TiMo3STe7 (Pm), neutral Te vacancy (site 7 of 7), 24-atom cell, from the pure elements
functional: rVV10
defect formation energy: 2.67 eV

Ru6TaMo5Ni4 (Fmm2)
functional: DFT-PBEsol
calculated bandgap energy: 0.00 eV

Al₅Cu₄Rh (P4/m)
functional: vdW-DF-C09
DOS within ~0.2 eV of EF: 0.236 states/eV per atom

Ba4RhO6 (I4/mmm), Sr substituting for Ba (6-fold site), 1 in 12
functional: DFT-HSE06
ΔE_sub: -0.14 eV

AlIn₂NAs₂ (P3m1)
functional: PET-MAD-S 1.6 (machine-learned potential)
mean atomic volume: 22.0 A^3/atom

CuIr (Fddd)
functional: DFT-r2SCAN
calculated bandgap energy: 0.00 eV

Pt₃Fe (P4/mmm), Co(Pt) (site 2 of 2), site fraction 1/24
functional: DFT-r2SCAN
DOS within ~0.4 eV of EF: 0.663 states/eV per atom
spin polarisation of the electronic states near the Fermi level: 2.44 %
highest spin moment of any atom: 3.629 Bohr magnetons

Ti₄SiC₂Sb (P-6m2), Sb(Ti)[0] (site 1 of 2), supercell size: 32 atoms
functional: DFT (LDA)
DOS within ~0.4 eV of EF: 0.524 states/eV per atom

Mn2FePt2Ni7 (Cmmm)
functional: DFT-PBEsol
DOS within ~0.4 eV of EF: 0.898 states/eV per atom
spin polarisation of the electronic states near the Fermi level: -2.78 %
highest spin moment of any atom: 3.299 Bohr magnetons

IrFe₃, thin film exposing the (100) face, thickness ≈ 8 Å, indexed as {0001} in the underlying hexagonal cell, Ru substituted for the outermost Fe
functional: TASK
remark: doubtful
work function: 4.70 eV

InBi₃Se₆ (P2₁/m), Br(Se) (site 2 of 6), site fraction 1/24
functional: DFT-PBEsol
calculated largest spacing between adjacent energy levels near the Fermi level: 0.324 eV
calculated highest occupied to lowest unoccupied eigenvalue gap: 0.000 eV
experiment: Bi1.5In0.5Se3 (alloy, R-3m): band gap = 0.6 eV (film, optical)

ordered In₀.₇₅Ga₀.₂₅As (P3m1)
functional: r2SCAN+D4
mean atomic volume: 26.8 A^3/atom

Sn₃NiPt₂La₃, thin film exposing the (10-10) face, thickness ≈ 13 Å, indices referred to the ordered cell, Y substituted for the outermost La
functional: HISS
calculated bandgap energy: 0.00 eV

VFrTe₂ (C2/c), (001) facet, 5.6 Å thin film
functional: DFT-r2SCAN
surface energy σ: 0.35 J m-2

Ga3AlN3P (Pm)
functional: DFT-HSE06
calculated largest spacing between adjacent energy levels near the Fermi level: 0.784 eV
calculated highest occupied to lowest unoccupied eigenvalue gap: 0.784 eV

Pb3Sn3SeTe5 (P2/m), (110) surface, 7.7 Å film
functional: mBEEF
calculated bandgap energy: 0.81 eV